First-principles data

compound & symmetry & case & functional & remark & result & expt. \\
\hline
Mg$_{2}$TiO$_{4}$ & P4$_{1}$22, #91 & Pt substitutional on Mg (6-fold site), substitution level 1/8 & DD-PBE0 & - & theoretical largest E$_{g}$ near the Fermi energy 3.620 eV; theoretical highest occupied to lowest unoccupied eigenvalue gap 3.620 eV & - \\
K$_{2}$PbSSe & P$\bar{1}$, #2 & neutral Se monovacancy, supercell of 30 atoms & HSE12s & - & theoretical largest E$_{g}$ near the Fermi energy 1.261 eV; theoretical highest occupied to lowest unoccupied eigenvalue gap 0.563 eV & - \\
La$_{2}$PdZnO$_{6}$ & R$\bar{3}$, #148 & neutral antisite Pd on the La sublattice, supercell of 30 atoms & PBEsol & - & theoretical largest E$_{g}$ near the Fermi energy 0.427 eV; theoretical highest occupied to lowest unoccupied eigenvalue gap 0.427 eV & - \\
Bi$_{2}$S$_{3}$O$_{12}$ & C2/c, #15 & Ag substitutional on Bi, substitution level 1/4 & GW (G0W0@r²SCAN) & doubtful: a single step from semilocal orbitals may not be sound here & theoretical largest E$_{g}$ near the Fermi energy 3.885 eV & - \\
NiAl$_{2}$O$_{4}$ & Imma, #74 & - & PBEsol & doubtful: two programs disagree under PBEsol & theoretical largest E$_{g}$ near the Fermi energy 0.907 eV; theoretical highest occupied to lowest unoccupied eigenvalue gap 0.907 eV & NiAl2O4 (spinel, Fd-3m): optical gap 3.34 eV (ceramic, 298 K, UV-Vis absorption) \\
OsCl4 & Cmmm & - & rVV10 & - & theoretical largest E$_{g}$ near the Fermi energy 0.465 eV; theoretical highest occupied to lowest unoccupied eigenvalue gap 0.465 eV & - \\
Li$_{3}$TaO$_{4}$ & P2/c, #13 & Pt substitutional on Li (site 3 of 3), substitution level 1/12 & PBEsol+SOC & - & theoretical largest E$_{g}$ near the Fermi energy 1.016 eV; theoretical highest occupied to lowest unoccupied eigenvalue gap 0.516 eV & undoped Li3TaO4 (alloy, Fm-3m): band gap 4.65 eV \\
Mg$_{2}$Cd$_{2}$Se$_{3}$Te & Cm, #8 & - & HSE06 & - & theoretical largest E$_{g}$ near the Fermi energy 1.931 eV; theoretical highest occupied to lowest unoccupied eigenvalue gap 1.931 eV & - \\
Cu$_{2}$HgSiSSe$_{3}$ & Cm, #8 & - & HSE06 & - & theoretical largest E$_{g}$ near the Fermi energy 1.115 eV; theoretical highest occupied to lowest unoccupied eigenvalue gap 1.115 eV & - \\
Ga$_{4}$P$_{3}$As & P222$_{1}$, #17 & - & optB88-vdW & - & theoretical largest E$_{g}$ near the Fermi energy 1.390 eV; theoretical highest occupied to lowest unoccupied eigenvalue gap 1.390 eV & GaP0.75As0.25 (alloy, F-43m): band gap 2.12 eV (300 K, indirect, single-crystal epitaxial film, optical measurement) \\
NiBi2F8 & - & Hf substituting for Bi in a sheet, 1 in 6 & HISS & not the ground state; doubtful & theoretical largest E$_{g}$ near the Fermi energy 2.366 eV & - \\
LuScTa2O8 & P2 & neutral O vacancy (next to 1 Lu, 1 Sc and 1 Ta), 24-atom cell & LAK & - & theoretical largest E$_{g}$ near the Fermi energy 2.916 eV; theoretical highest occupied to lowest unoccupied eigenvalue gap 1.442 eV & - \\
SnGeS2Se2 & P21/m & In substituting for Sn, 1 in 4 & HSE06 & doubtful & theoretical largest E$_{g}$ near the Fermi energy 0.409 eV; M$_{tot}$ per cell 1 Bohr magnetons & - \\
ScIn$_{2}$N$_{3}$ & P3m1, #156 & neutral In monovacancy (site 2 of 2), supercell of 24 atoms & DD-r²SCANH & - & theoretical largest E$_{g}$ near the Fermi energy 1.048 eV; theoretical highest occupied to lowest unoccupied eigenvalue gap 1.048 eV; M$_{tot}$ per cell 3 Bohr magnetons; largest atomic spin magnetic moment 0.560 Bohr magnetons & - \\
scheelite SrWO$_{4}$ & - & Lu substitutional on Sr, 10% Lu-doped & r²SCAN & - & theoretical largest E$_{g}$ near the Fermi energy 4.626 eV; theoretical highest occupied to lowest unoccupied eigenvalue gap 0.000 eV & - \\
Mg$_{2}$SiO$_{4}$ & Cmc2$_{1}$, #36 & Ni substitutional on Si, substitution level 1/6 & HSE06 & - & theoretical largest E$_{g}$ near the Fermi energy 3.424 eV; theoretical highest occupied to lowest unoccupied eigenvalue gap 2.714 eV & undoped Mg2SiO4 (forsterite, Pnma): band gap 7.8 eV \\
TiAl$_{2}$Br$_{8}$ & C2/c, #15 & - & r²SCAN & - & theoretical largest E$_{g}$ near the Fermi energy 2.386 eV; theoretical highest occupied to lowest unoccupied eigenvalue gap 1.061 eV & - \\
K2Pd3Te4 & Fmmm & Se substituting for Te, 1 in 16 & HSE06 & - & theoretical largest E$_{g}$ near the Fermi energy 1.025 eV; theoretical highest occupied to lowest unoccupied eigenvalue gap 1.025 eV & - \\
enargite (Cu$_{3}$AsS$_{4}$) & - & Te substitutional on S (site 2 of 3), substitution level 1/16 & HSEsol+SOC & doubtful & theoretical largest E$_{g}$ near the Fermi energy 1.006 eV & undoped Cu3AsS4 (Pmn21): band gap 1.24 eV \\
CuBC$_{4}$N$_{4}$ & P$\bar{4}$3m, #215 & Ga substitutional on C, substitution level 1/16 & HSE06 & doubtful & theoretical largest E$_{g}$ near the Fermi energy 2.381 eV & - \\
VH4O2Cl2 & C2/m & S substituting for Cl, 1 in 10 & PBE0 & not the ground state; doubtful & theoretical largest E$_{g}$ near the Fermi energy 2.016 eV & - \\
Ge & P4$_{3}$2$_{1}$2, #96 & substitutional Br (site 1 of 2), substitution level 1/48 & HSE06 & - & theoretical largest E$_{g}$ near the Fermi energy 0.257 eV; theoretical highest occupied to lowest unoccupied eigenvalue gap 0.000 eV & - \\
TiSnSe$_{4}$ & P$\bar{3}$m1, #164 & - & HSE06+D3(BJ) & - & theoretical largest E$_{g}$ near the Fermi energy 0.432 eV; theoretical highest occupied to lowest unoccupied eigenvalue gap 0.432 eV & - \\
AgAlO2 & Pna21 & - & HSE12 & - & theoretical largest E$_{g}$ near the Fermi energy 2.874 eV; theoretical highest occupied to lowest unoccupied eigenvalue gap 2.874 eV & band gap 2.83 eV \\